orthorhombic In$_{3}$Ni$_{3}$Rh$_{3}$ScY$_{2}$ in Imm2, No. 44, (010) biaxial strain, ε = -0.5% by PET-OMAD-S (machine-learned potential) => E$_{strain}$ 0.492 meV/atom, average in-plane stress (σ$_{xx}$ + σ$_{yy}$)/2 (tensile > 0) -0.968 GPa
beta-Si$_{3}$N$_{4}$, -0.75% strain applied along the [11-20] axis by PBEsol (remark: without LO-TO splitting) => highest phonon wavenumber at q = 0 (without LO–TO splitting) 1044 1/cm [measured: unstrained Si3N4 (P63/m): highest zone-centre phonon 1047 cm⁻¹ (Raman)]
monoclinic SiBr$_{2}$Cl in C2/m, No. 12, at p = 1.5 GPa by DD-r2SCANH => calculated energy gap 6.92 eV
Cs2CdS2 in Ibam by MACE-MPA-0 (machine-learned potential) => incompressibility 20 GPa
rhombohedral Ca$_{2}$LaNbO$_{6}$ (calcium lanthanum niobium oxide) in R3, No. 146 by r2SCAN => formation energy from the elements -3.31 eV atom⁻¹
Hf2S2SeTe in P3m1 by LAK => average DOS within approximately ±0.2 eV of the Fermi level 0.147 states/eV per atom
orthorhombic Ga$_{2}$BP$_{3}$ in Cmc2$_{1}$, No. 36, +1.5% strain applied along the [010] axis by PET-OMAD-S (machine-learned potential) => E$_{strain}$ 2.038 meV/atom, axial stress under uniaxial loading (tensile positive) 2.588 GPa
B3AlP2Sb2 in P3m1 by PBEsol => Hill shear modulus 71.42 GPa, Hill-averaged Young's modulus 175.0 GPa, c$_{11}$ 201.0 GPa, c$_{12}$ 66.26 GPa, c$_{13}$ 37.46 GPa, c$_{33}$ 274.8 GPa